Calculated properties

## hexagonal tantalum diboride, at 6 GPa
GGA-PBEsol results
θD from the mean sound velocity: 677.9 K
measured: TaB2 (P6/mmm) at ambient pressure: Debye temperature 545 K

## In2AlN2As (space group No. 119)
GGA-PBEsol results
θD from the mean sound velocity: 290.4 K

## RuIrCuAl (space group P4mm)
r2SCAN meta-GGA results
θD from the mean sound velocity: 413.6 K

## Nb-Ru-Rh-Al compound NbRuRhAl (space group No. 99)
GGA-PBEsol results
θD from the mean sound velocity: 432.1 K

## Cs4I3Cl (space group Im-3m)
GGA-PBEsol results
θD from the mean sound velocity: 126.8 K
hole effective mass mh* harmonically averaged over directions: 0.773 mₑ

## Ge3Si (space group P-4m2)
GGA-PBEsol results
θD from the mean sound velocity: 398.0 K

## hexagonal Li3Sb (space group P63/mmc)
GGA-PBEsol results
θD from the mean sound velocity: 349.1 K

## SbAlN2 (space group R-3m)
GGA-PBEsol results
θD from the mean sound velocity: 475.2 K

## NiAs-type scandium monotelluride
r2SCAN meta-GGA results
θD from the mean sound velocity: 285.8 K

## CdCl2 (space group Pnnm)
GGA-PBEsol results
θD from the mean sound velocity: 207.5 K

## magnesium germanium nitride (space group No. 166)
GGA-PBEsol results
θD from the mean sound velocity: 820.0 K

## B3N2P (space group No. 119)
GGA-PBE results
θD from the mean sound velocity: 1441 K

## rock-salt tin antimonide
PBE+rVV10L results
θD from the mean sound velocity: 212.0 K
measured: SnSb (rhombohedral, incommensurately modulated superlattice, R-3m): Debye temperature 208 K (calorimetric, specific heat)

## L12 NbIr3
r2SCAN meta-GGA results
θD from the mean sound velocity: 459.4 K

## HfTaC2 (space group P4/mmm)
GGA-PBEsol results
θD from the mean sound velocity: 584.0 K

## rock-salt lanthanum monoselenide
GGA-PBE results
θD from the mean sound velocity: 245.1 K
measured: Debye temperature 231 K (calorimetric, low-temperature specific heat)

## BPSe4 (space group I-4)
GGA-PBEsol results
θD from the mean sound velocity: 249.8 K

## VWCS (space group No. 160)
GGA-PBEsol results
θD from the mean sound velocity: 442.2 K

## Ti-Ru compound TiRu (space group No. 221), on the lattice of HfRu
GGA-PBEsol results
θD from the mean sound velocity: 400.0 K

## face-centered cubic technetium
r2SCAN meta-GGA results
θD from the mean sound velocity: 490.3 K
measured: Tc (A3, P63/mmc): Debye temperature 411 K

## potassium calcium magnesium fluoride K2CaMgF6 (space group No. 225)
GGA-PBEsol results
θD from the mean sound velocity: 454.8 K

## Mo2CSi (space group No. 187)
GGA-PBEsol results
θD from the mean sound velocity: 644.6 K

## ordered Al0.75Ga0.25N (space group No. 115)
GGA-PBEsol results
θD from the mean sound velocity: 805.3 K

## Al3N2P (space group No. 156)
GGA-PBEsol results
θD from the mean sound velocity: 608.7 K

## Ti-Nb-Mo-Rh compound TiNbMoRh (space group No. 216)
r2SCAN meta-GGA results
θD from the mean sound velocity: 430.5 K

## C54 TiSi2 (space group Fddd)
GGA-PBEsol results
θD from the mean sound velocity: 739.8 K
measured: Debye temperature 662 K (single crystal, calorimetric, T^3 term of the specific heat)

## Al3BN2P2 (space group P-4m2), +1.6% uniaxial strain along [001]
GGA-PBEsol results
θD from the mean sound velocity: 795.1 K

## FeB-type titanium monosilicide (space group No. 62)
GGA-PBEsol results
θD from the mean sound velocity: 664.0 K

## 3R-calcium digermanide (space group No. 166)
GGA-PBEsol results
θD from the mean sound velocity: 351.8 K

## Ti-Ru-Ga compound TiRu2Ga (space group No. 123)
GGA-PBEsol results
θD from the mean sound velocity: 445.6 K

## Ti-Ag-Ir compound TiAgIr2 (space group No. 123)
r2SCAN meta-GGA results
θD from the mean sound velocity: 369.7 K

## AlBAs2 (space group P-4m2)
GGA-PBEsol results
θD from the mean sound velocity: 474.8 K